intermetallic Ag$_{2}$CuSn (space group P3m1), P = 8 GPa; DFT (r2SCAN); V/N: 16.8 Å3/atom
intermetallic HfZr (space group Cmmm); PET-OMAD-S (machine-learned potential); V/N: 21.7 Å3/atom
hcp Zn (space group P63/mmc), at 2 GPa; PET-OMAD-S (machine-learned potential); V/N: 13.8 Å3/atom; vs lab value: Zn (P63/mmc) at ambient pressure: volume = 15.21 Å³/atom (diffraction)
intermetallic AgCuIn (space group P3m1); DFT-PBE; V/N: 17.7 Å3/atom
BaPCl (space group I4mm); optB88-vdW; V/N: 32.1 Å3/atom
indium aluminum nitride (InAlN$_{2}$) (space group P-4m2); PET-OMAD-S+D3(BJ) (machine-learned potential); V/N: 12.6 Å3/atom
CoNiGeSi (space group Pmm2); PET-OMat-S (machine-learned potential); V/N: 12.3 Å3/atom
intermetallic LaAu (space group Cmcm), under biaxial strain of +1% in the (001) plane; PET-OMat-S (machine-learned potential); V/N: 28.2 Å3/atom
HfNb3O8 (space group Cmmm), -0.8% uniaxial strain along [100]; MACE-MPA-0 (machine-learned potential); V/N: 12.4 Å3/atom
intermetallic RhAgCu (space group P3m1); PET-OMat-S (machine-learned potential); V/N: 14.6 Å3/atom
calcium silver germanide (CaAgGe) (space group P-62m), under biaxial strain of +1.5% in the (0001) plane; DFT-PBE; V/N: 22.3 Å3/atom
NiCdBi8 (space group C222); PET-OMat-S (machine-learned potential); V/N: 30.1 Å3/atom
cobalt nickel silicide (Co$_{3}$Ni$_{2}$Si$_{10}$) (space group Immm), under biaxial strain of -1.5% in the (001) plane; SevenNet-l3i5 (machine-learned potential); V/N: 12.8 Å3/atom
KScSn2O6 (space group P4/mmm); MACE-MPA-0+D3(BJ) (machine-learned potential); V/N: 12.9 Å3/atom
iron oxide (FeO$_{2}$) (space group Fd-3m); vdW-DF2; V/N: 11.2 Å3/atom; vs lab value: FeO2 (P1): volume = 14.21 Å³/atom (diffraction)
ZrGe3O8 (space group P2/m); rigid-ion Morse (force field); V/N: 10.2 Å3/atom
Ti$_{2}$Si$_{3}$C$_{5}$ (space group P3m1), +0.8% strain applied along the [1-100] axis; DFT-PBE; V/N: 11.6 Å3/atom
Ga2NCl (space group P3m1); rVV10; V/N: 20.0 Å3/atom
NbZrCN (space group P4/mmm), -1.5% strain applied along the [100] axis; DFT (LDA); V/N: 11.2 Å3/atom
gallium aluminum oxide (Ga$_{3}$AlO$_{6}$) (space group R3), under biaxial strain of -1.5% in the (0001) plane; DFT-PBE; V/N: 9.6 Å3/atom
intermetallic Mo$_{2}$RuCu (space group P4mm); DFT-PBEsol; V/N: 14.0 Å3/atom
NaAuF4 (space group I4/mcm); SevenNet-l3i5 (machine-learned potential); V/N: 14.8 Å3/atom; vs lab value: volume = 13.90 Å³/atom (diffraction)
yttrium scandium aluminum nitride (YSc$_{4}$Al$_{2}$N$_{7}$) (space group I4mm), under biaxial strain of -1.6% in the (100) plane; SevenNet-l3i5 (machine-learned potential); V/N: 11.1 Å3/atom
LiEu$_{4}$B$_{3}$N$_{6}$ (space group Im-3m); PBE+U; V/N: 14.7 Å3/atom; vs lab value: volume = 14.62 Å³/atom (diffraction)
cubic perovskite CaSnO$_{3}$ (space group Pm-3m); DFT-PBE; V/N: 13.4 Å3/atom; vs lab value: volume = 10.97 Å³/atom (diffraction)
magnesium zinc oxide (MgZnO$_{2}$) (space group P3m1), +0.8% strain applied along the [0001] axis; rigid-ion Morse (force field); V/N: 11.9 Å3/atom
zirconium titanium sulfide (ZrTiS$_{4}$) (space group I-4m2); DFT-PBEsol; V/N: 21.1 Å3/atom
GeSi2 (space group C2/m), -1.5% uniaxial strain along [100]; Tersoff (force field); V/N: 20.7 Å3/atom
magnesium titanium oxide (MgTiO$_{3}$) (space group P4mm), P = 10 GPa; DFT (LDA); V/N: 10.7 Å3/atom; vs lab value: MgTiO3 (R-3) at ambient pressure: volume = 10.26 Å³/atom (diffraction)
Sn3GeO8 (space group Cmmm); rigid-ion Morse (force field); V/N: 11.3 Å3/atom
hafnium oxide (HfO$_{2}$) (space group P4$_{2}$/nmc), under biaxial strain of -1% in the (001) plane; DFT-PBE; V/N: 11.2 Å3/atom; vs lab value: unstrained HfO2 (P21/c): volume = 11.53 Å³/atom (diffraction)
rutile VO$_{2}$ (space group P4$_{2}$/mnm), P = 2.5 GPa; DFT (r2SCAN); V/N: 9.6 Å3/atom; vs lab value: VO2 (P42/mnm) at ambient pressure: volume = 9.77 Å³/atom (diffraction)